Computed values

K2Sb2SeTe3 in P1, Br substituting for Te (site 2 of 3), 1 in 12; hybrid DFT (HSE06); calculated largest gap near EF: 0.762 eV; calculated energy gap between occupied and unoccupied states: 0.000 eV
TiZrHfS6, Cl replacing S (ClS) (next to 2 Hf and 1 Zr) in a sheet, with 5.56% chlorine; DFT (LDA); calculated largest gap near EF: 0.891 eV; calculated energy gap between occupied and unoccupied states: 0.000 eV
ordered WS0.5Te1.5 in Pmn21; EV93; calculated largest gap near EF: 0.703 eV; calculated energy gap between occupied and unoccupied states: 0.703 eV
alpha-Si3N4 in P31c; MS1; calculated largest gap near EF: 5.374 eV; calculated energy gap between occupied and unoccupied states: 5.374 eV [experiment: optical gap 5.6 eV (powder, diffuse reflectance edge)]
ordered RuAs1.5P0.5 in Pm; PBE0+SOC (remark: doubtful: the k-points may have missed a band edge, or a crossing of bands); calculated largest gap near EF: 1.567 eV; calculated energy gap between occupied and unoccupied states: 1.567 eV
zinc oxide in I4cm, Ni replacing Zn (NiZn), 1 of 16 replaced; hybrid DFT (HSE06); calculated largest gap near EF: 2.316 eV; calculated energy gap between occupied and unoccupied states: 2.316 eV; cell spin magnetic moment: 2 Bohr magnetons; largest on-site spin moment: 1.704 Bohr magnetons [experiment: undoped ZnO (hexagonal): band gap 3.2 eV (300 K, direct)]
LaBrI2, S replacing Br (SBr) in a sheet, 1 of 8 replaced; PBEsol+D3(BJ); calculated largest gap near EF: 2.004 eV; calculated energy gap between occupied and unoccupied states: 0.336 eV
MgGe2O5 in C2/c, Sb replacing Ge (SbGe) (4-fold site), 1 of 8 replaced; DD-PBE0; calculated largest gap near EF: 2.261 eV; calculated energy gap between occupied and unoccupied states: 2.098 eV; cell spin magnetic moment: 1 Bohr magnetons; largest on-site spin moment: 0.202 Bohr magnetons
strontium orthostannate in P42/ncm, Ta replacing Sn (TaSn), 1 of 4 replaced; hybrid DFT (HSE06); calculated largest gap near EF: 4.197 eV; calculated energy gap between occupied and unoccupied states: 0.000 eV [experiment: undoped Sr2SnO4 (Cmce): optical gap 4.6 eV (roughly, at an unstated temperature, by optical absorption)]
PdNaPS4 in Fmmm, neutral Pd interstitial (Pd_i), 28-site supercell; hybrid DFT (HSE06); calculated largest gap near EF: 1.731 eV
MgRa2F6 in I4/mmm; hybrid DFT (HSE06); calculated largest gap near EF: 8.499 eV; calculated energy gap between occupied and unoccupied states: 8.499 eV
Föppl-structure lithium peroxide, W replacing Li (WLi) (site 1 of 2), with 6.25% tungsten; hybrid DFT (HSE06); calculated largest gap near EF: 2.817 eV; calculated energy gap between occupied and unoccupied states: 0.000 eV [experiment: undoped LiO (P63/mmc): optical gap 3.0 eV (powder, 295 K, UV/Vis diffuse reflectance)]
BiLi2CsBr6 in R-3, Na replacing Li (NaLi), 1 of 6 replaced; DD-r2SCANH; calculated largest gap near EF: 5.601 eV; calculated energy gap between occupied and unoccupied states: 5.601 eV
stannite copper cadmium tin selenide, Sc replacing Cu (ScCu), 1 of 10 replaced; optB86b-vdW; calculated largest gap near EF: 0.240 eV; calculated energy gap between occupied and unoccupied states: 0.000 eV [experiment: undoped Cu2CdSnSe4 (tetragonal, I-42m): band gap 0.96 eV]
V2Pd3S8, 2D sheet; HISS; calculated largest gap near EF: 3.128 eV; calculated energy gap between occupied and unoccupied states: 3.128 eV
TaBiBa2O6 in R-3, Ga replacing Bi (GaBi), 1 of 4 replaced; DD-RSH-CAM; calculated largest gap near EF: 4.304 eV; calculated energy gap between occupied and unoccupied states: 4.304 eV [experiment: TaBiBa2O6 (R-3): band gap 3.2 eV (film, 40 nm, optical absorption)]